DFT results

Ca3EuSn8 (space group P-3m1); PET-OMat-S (machine-learned potential); K0 35 GPa
TiCo2Al2 (space group I4/mmm); HSE06; mean atomic volume 13.9 Å3/atom
MgCu4Sn (space group F-43m), +2% biaxial strain in the (001) plane; PBEsol; mean atomic volume 14.4 Å3/atom
Ca3Ta2O8 (space group R-3m); r2SCAN; ΔEf -3.18 eV per atom
Ca2HgSi (space group Fm-3m); HISS+SOC; K0 44 GPa
Ta3V3Se4 (space group Amm2); r2SCAN; DOS within ~0.4 eV of EF 0.774 states/eV per atom
WMoN2 (space group P3m1); r2SCAN; basal-plane ρλ 10.83 10⁻¹⁶ Ω m²; product of resistivity and electron mean free path along the c direction 7.101 10⁻¹⁶ Ω m²
SrAl2C2 (space group P-3m1), under biaxial strain of -1% in the (0001) plane; PBEsol; computed band gap Eg 0.35 eV
BaMgS2 (space group Pmmn); PET-MAD-S 1.6 (machine-learned potential); K0 52 GPa
CoNi2InSb (space group P3m1); HSE06; DOS within ~0.2 eV of EF 0.486 states/eV per atom
CsIrS2 (space group R-3m); HSE06; computed minimum direct band gap 2.502 eV
CN2OS2 (space group P2_12_12_1); r2SCAN+D3(BJ) (remark: doubtful); a-axis length 4.258 Å
ordered Ga0.5Al0.5N (space group R3m); HSE06+BSE; index of refraction at 589 nm (excitons included) 2.329
ordered Hg0.5Zn0.5Se (space group Cm), at a pressure of 1 GPa; Stillinger-Weber (force field); mean atomic volume 24.9 Å3/atom
BaAuGaGe2 (space group I-4m2); r2SCAN; density 8.003 g/cm^3; mean NN distance 2.810 Å; a-axis length 4.663 Å; lattice parameter c 10.48 Å; mean distance between the gold site and the 4 closest atoms 2.682 Å
CdHg5S2Se4 (space group P1), -1% biaxial strain in the (001) plane; CAM-B3LYP; computed minimum direct band gap 2.470 eV
ScMo5 (space group C2/m); MACE-MPA-0 (machine-learned potential); K0 254 GPa
Sr2In2O2Te3 (space group C2/m); HISS; computed band gap Eg 1.41 eV
Mg3CdTe4 (space group P-43m), at 4 GPa; HSE06; computed band gap Eg 3.02 eV [experiment: Mg3CdTe4 (alloy, F-43m): band gap 2.8 eV (film)]
TiPdAu (space group I4mm), under biaxial strain of -0.5% in the (110) plane; HSEsol; DOS within ~0.2 eV of EF 0.327 states/eV per atom; ⟨vF⟩ 5.332 10⁵ m/s; elastic strain energy 0.984 meV atom⁻¹; direction-averaged in-plane stress σip (positive for tension) -2.061 GPa
MgAlB4 (space group Immm); r2SCAN; DOS within ~0.2 eV of EF 0.120 states/eV per atom; Drude ħω_p (rms average over x, y and z) 6.972 eV; ⟨ρλ⟩ (orientational average) 12.86 10⁻¹⁶ Ω m²
Y6Pt3AlGa2 (space group C2); HSE06; ΔEf -1.02 eV per atom
ordered Ga0.75Al0.25N (space group I-42m), under biaxial strain of -1.2% in the (001) plane; DD-RSH-CAM; computed minimum direct band gap 4.157 eV [experiment: Ga0.75Al0.25N (alloy, P63mc): band gap 3.95 eV (film, 106 nm, 300 K, spectroscopic ellipsometry)]
ZrNbCN (space group Pmma); AM05; DOS within ~0.2 eV of EF 0.241 states/eV per atom